r2SCAN+rVV10 predicts that Li2ZnGeTe4 in I-4 has a computed minimum vertical gap between the valence and conduction bands of 1.61 eV.

HSE06 predicts that tetragonal Th(CN2)2 in I4/mmm, no. 139 has a computed minimum vertical gap between the valence and conduction bands of 3.75 eV.

HSE06 gives cubic NaTl2ScBr6 in Fm-3m, no. 225 a computed minimum vertical gap between the valence and conduction bands of 4.37 eV.

HSE06 gives cubic distrontium silicide in Fm-3m, no. 225 a computed minimum vertical gap between the valence and conduction bands of 0.77 eV.

HSE06 predicts that orthorhombic chromic anhydride (CrO3) in Ama2, no. 40 has a computed minimum vertical gap between the valence and conduction bands of 3.49 eV. In the lab, it shows an optical gap of 2.0 eV.

HSE06 predicts that hexagonal SrZrN2 in P63/mmc, no. 194 has a computed minimum vertical gap between the valence and conduction bands of 1.88 eV.

HSE06 gives RhAsS in P213 a computed minimum vertical gap between the valence and conduction bands of 2.27 eV.

HSE06 predicts that orthorhombic PbBi2O3(TeO3) in Cmc21, no. 36 has a computed minimum vertical gap between the valence and conduction bands of 3.47 eV.

HSE06 gives monoclinic ZrSe2Cl2 in C2/m, no. 12 a computed minimum vertical gap between the valence and conduction bands of 1.76 eV.

HSE06 predicts that TeCl2 in Pnn2 has a computed minimum vertical gap between the valence and conduction bands of 1.41 eV.

HSE06 predicts that monoclinic CaMnZnP2 in P2/m, no. 10 has a computed minimum vertical gap between the valence and conduction bands of 1.56 eV.

HSE06 gives triclinic CuGa2Si2As5 in P1, no. 1 a computed minimum vertical gap between the valence and conduction bands of 1.05 eV, a density of 4.89 g/cm³ and a formation energy with respect to competing phases of 20 meV per atom.

HSE06 predicts that Li(NH3)I in Cmc21 has a computed minimum vertical gap between the valence and conduction bands of 5.09 eV.

HSE06 predicts that NaBePO4 in P21/c has a computed minimum vertical gap between the valence and conduction bands of 7.45 eV.

HSE06 gives rhombohedral CdZnSe2 in R3m, no. 160 a computed minimum vertical gap between the valence and conduction bands of 1.73 eV. Measurements on CdZnSe2 (alloy, F-43m) find a band gap of 2.1 eV (experimental value quoted from Adachi's 2009 compilation).

HSE06 predicts that monoclinic NaMoO3F in C2/m, no. 12 has a computed minimum vertical gap between the valence and conduction bands of 4.94 eV, a density of 3.40 g/cm³ and a formation energy with respect to competing phases of 6 meV per atom.

HSE06 predicts that tetragonal Cd2GeSiAs4 in I-4, no. 82 has a computed minimum vertical gap between the valence and conduction bands of 1.01 eV.

HSE06 predicts that hexagonal strontium fluoride iodide (SrIF) in P63/mmc, no. 194 has a computed minimum vertical gap between the valence and conduction bands of 4.77 eV.

HSE06 predicts that monoclinic Rb2Ca2Si3O9 in Pc, no. 7 has a computed minimum vertical gap between the valence and conduction bands of 5.81 eV.

HSE06 predicts that R-Nb2O5 in C2/m has a computed minimum vertical gap between the valence and conduction bands of 4.43 eV. Experimentally, Nb2O5 (orthorhombic, Pbam) has a band gap of 3.5 eV.

optB86b-vdW predicts that trigonal CaSeO2 in P3, no. 143 has a computed minimum vertical gap between the valence and conduction bands of 2.77 eV.

HSE06 gives rhombohedral Na4HgP2 in R-3m, no. 166 a computed minimum vertical gap between the valence and conduction bands of 1.77 eV.

HSE06 gives P2S3 in C2 a computed minimum vertical gap between the valence and conduction bands of 2.69 eV.

HSE06 gives antiperovskite Li3HSe a computed minimum vertical gap between the valence and conduction bands of 5.04 eV.